Within DFT-PBEsol, the (010) surface of AgCuS (Pnma) (7.9 Å film) is found to have a calculated band-gap energy of 1.39 eV. Experiment gives bulk AgCuS (room-temperature orthorhombic (beta), Cmc21) a band gap of 0.9 eV (optical diffuse reflectance).
a (0001)-oriented InCu₃O₂ surface (R3̄m) (13.0 Å thick) was studied in DFT-r2SCAN, where its calculated band-gap energy equals 0.41 eV.
The (001) surface of β-MoB (Cmcm) (9.2 Å film) was studied in DFT (LDA), where its calculated band-gap energy equals 0.00 eV. In the lab, bulk MoB (β, Cmcm) shows a band gap of 0 eV (metallic, no gap).
rock-salt lanthanum monoarsenide (Fm3̄m) was studied in HSE03 (remark: doubtful: the step to a band edge, which was taken from another method's bands, may not hold here), where its calculated band-gap energy equals 0.00 eV.
Within DFT-PBEsol, the (100) surface of LaNi2SnSi (I4mm) (8.5 Å film) is found to have a calculated band-gap energy of 0.00 eV.
Within DFT-PBEsol, SnPb₂SiGe₄ (I4̄) is found to have a calculated band-gap energy of 0.00 eV.
A sheet of WSSe (P3̄m1) (1 layer thick) was studied in DFT (LDA), where its calculated band-gap energy equals 1.84 eV. Experimentally, WSSe (P3m1) has an optical gap of 1.89 eV (film, 1 layer, 4 K, reflectance contrast and photoluminescence).
A sheet of MoWS4 (Cm) (1 layer) was studied in HSE06@PBE, where its calculated band-gap energy equals 2.37 eV. Experiment gives MoWS4 (alloy, P63/mmc) an optical gap of 1.87 eV (1 layer, reflectance contrast at room temperature).
Within WC, a (100)-oriented ordered In₀.₈Ga₀.₂Bi surface (I4̄m2) (7.2 Å thick) (remark: doubtful: so small a gap may close between the k-points) is found to have a calculated band-gap energy of 0.03 eV.
The (010) surface of Si2N2O (Cmc21) (5.5 Å film) was studied in DFT-PBEsol, where its calculated band-gap energy equals 2.60 eV.
a (100)-oriented PtCu surface (C2/m) (14.6 Å thick) was studied in DFT (LDA), where its calculated band-gap energy equals 0.00 eV.
Within DFT-PBEsol, Pt₄RuIrNi₂Si₈ (Cm) is found to have a calculated band-gap energy of 0.00 eV.
Within WC, chalcopyrite silver selenogallate is found to have a calculated band-gap energy of 0.15 eV. In the lab, AgGaSe2 (I-42d) shows a band gap of 1.8 eV (chalcopyrite, 298 K, direct).
Within DFT-PBEsol, the (100) surface of In4GaSb5 (Imm2) (9.1 Å film) is found to have a calculated band-gap energy of 0.67 eV. In experiments on bulk Ga0.2In0.8Sb (alloy, F-43m), the band gap is 0.23 eV (polycrystal, 300 K, electrical and optical).
Within HSE06@PBE, indium(II) sulfide (P6₃/mmc) is found to have a calculated band-gap energy of 1.49 eV. Experiment gives InS (orthorhombic, Pnnm) a band gap of 1.9 eV.
Within rev-vdW-DF2, a sheet of rhombohedral boron nitride (number of layers: 3) is found to have a calculated band-gap energy of 4.19 eV. In experiments on BN (R3m), the optical gap is 6.15 eV (film, 1 layer, 4 K, deep-UV reflectance contrast).
Within HSE06@PBE, a sheet of Ge4Se3Te (Cmc21) (2 layers) is found to have a calculated band-gap energy of 0.97 eV.
Within PBE0@PBE, BiSbI₆ (P312) is found to have a calculated band-gap energy of 3.06 eV.
Within DFT-PBE, a (112̄0)-oriented ordered Mg₀.₅Zn₀.₅Se surface (P3m1) (6.1 Å thick) is found to have a calculated band-gap energy of 2.51 eV.
NbMo₃S₃Se₅ (Pm) was studied in DFT (LDA), where its calculated band-gap energy equals 0.00 eV.
A sheet of GeSb2Te4 (R3m) (2 layers) was studied in vdW-DF2 (remark: doubtful: so small a gap may close between the k-points), where its calculated band-gap energy equals 0.04 eV.
SnGe₂N₄ (P2₁/m) was studied in DFT (LDA), where its calculated band-gap energy equals 1.73 eV.
Within DFT (LDA), a (100)-oriented WTaSi₄ surface (Cmmm) (4.6 Å thick) is found to have a calculated band-gap energy of 0.00 eV.
Within DFT (LDA), a (110)-oriented tungsten digermanide surface (I4/mmm) (9.4 Å thick) is found to have a calculated band-gap energy of 0.00 eV.